According to DFT-PBEsol, ZnSe ((001) biaxial strain, ε = -1.5%) has a mean atomic volume of 22.0 Å³ per atom. Measurements on unstrained ZnSe (F-43m) find a volume of 22.76 Å³/atom (diffraction).

According to SevenNet-l3i5 (machine-learned potential), GaIn$_2$N$_2$Sb (P3m1, #156) has a mean atomic volume of 19.2 Å³ per atom.

At the DFT-PBE level, Li$_4$Ag$_3$NaS$_4$ (P$\bar{4}$3m, #215) ((001) biaxial strain, ε = -1%) shows a mean atomic volume of 18.3 Å³ per atom.

At the AM05 level, Fe$_2$BaS$_4$ (I4/m, #87) (uniaxial strain ∥ [001]: -1%) shows a mean atomic volume of 19.5 Å³ per atom.

At the PET-OMAD-S (machine-learned potential) level, cubic BaSnO3 (Pm-3m) (+1.2% biaxial strain in the (110) plane) shows a mean atomic volume of 14.3 Å³ per atom. Experimentally, unstrained BaSnO3 (Pm-3m) has a volume of 13.87 Å³/atom (diffraction).

At the r2SCAN+rVV10 level, Si$_5$CGe$_4$ (Imm2, #44) ((001) biaxial strain, ε = +1.5%) shows a mean atomic volume of 18.9 Å³ per atom.

According to PET-OMat-S (machine-learned potential), Fe3NiB4 (Pm) (+2.4% biaxial strain in the (010) plane) has a mean atomic volume of 8.1 Å³ per atom.

At the DFT-PBEsol level, Al$_4$In$_2$NSb$_5$ (P3m1, #156) (P = 4.5 GPa) shows a mean atomic volume of 25.6 Å³ per atom.